Ca2Mn3O8 (C2/m): calculated and measured properties

Volume
- measured: 11.53 Å³/atom (diffraction)
- calculated, r2SCAN+rVV10: 11.35 Å³/atom
- calculated, r2SCAN+U: 11.53 Å³/atom
- calculated, WC: 11.38 Å³/atom
- calculated, DFT-PBEsol: 11.34 Å³/atom
- calculated, PBE+U: 11.99 Å³/atom
- calculated, DFT-r2SCAN: 11.45 Å³/atom
- calculated, r2SCAN+U+rVV10: 11.43 Å³/atom
- calculated, DFT-HSE06: 11.42 Å³/atom
- calculated, DFT-PBE: 11.73 Å³/atom
- calculated, MACE-MPA-0 (machine-learned potential): 12.08 Å³/atom
- calculated, CHGNet 0.3.0 (machine-learned potential): 12.09 Å³/atom

Curie-Weiss temperature
- measured: -150.5 K (by magnetic susceptibility, on a polycrystal)
- calculated, r2SCAN+U: 32 K

Bulk modulus
- measured: 136.8 GPa (monoclinic layered, 290 K, high-pressure neutron powder diffraction)
- calculated, DFT-r2SCAN: 147 GPa
- calculated, r2SCAN+U: 144 GPa
- calculated, r2SCAN+U+rVV10: 148 GPa